First-principles data

Mo2SSe2Te [R3m], +2.4% biaxial strain in the (0001) plane by r2SCAN+D3(BJ)-ATM => average volume per atom 21.8 A^3/atom
Br2 Zn1 [P4_2/nmc, No. 137] by HSE06+D3(BJ) => average volume per atom 27.8 A^3/atom [experiment: Br2 Zn1 (I41/acd): volume = 29.42 Å³/atom (diffraction)]
Al1 Ge1 Ru4 Zn2 [P4/mmm, No. 123] by DFT-r2SCAN => average volume per atom 13.3 A^3/atom
Cs2 F4 Sr1 [I4/mmm, No. 139], under biaxial strain of +0.5% in the (001) plane by r2SCAN+rVV10+SOC => average volume per atom 23.5 A^3/atom
Ga1 Gd3 O1 [Pm-3m, No. 221] by DFT-r2SCAN (remark: not the ground state) => average volume per atom 21.6 A^3/atom
Cd3Cu2ZnO6 [C2] by DFT-HSE06 => average volume per atom 16.5 A^3/atom
Sc2 Se3 Te1 [P1, No. 1] by SOGGA => average volume per atom 24.3 A^3/atom
Al1 As1 In1 P1 [R3m, No. 160], under biaxial strain of +3% in the (0001) plane by GFN1-xTB (tight binding) => average volume per atom 24.4 A^3/atom
Ba2Ag5BiSe6 [C2/m] by BEEF-vdW => average volume per atom 27.6 A^3/atom
Al2 In1 Sb3 [Imm2, No. 44] by r2SCAN+D3(BJ) => average volume per atom 30.7 A^3/atom
cubic Laves phase TiCo2, under biaxial strain of +1% in the (110) plane by DFT-PBEsol => average volume per atom 11.9 A^3/atom [experiment: unstrained TiCo2 (Fd-3m): volume = 12.55 Å³/atom (diffraction)]
Cu1 Rh2 W1 [Fmmm, No. 69] by DFT-PBEsol (remark: doubtful: it relaxed to a cell whose proportions differ from the given one's by over 8%) => average volume per atom 13.5 A^3/atom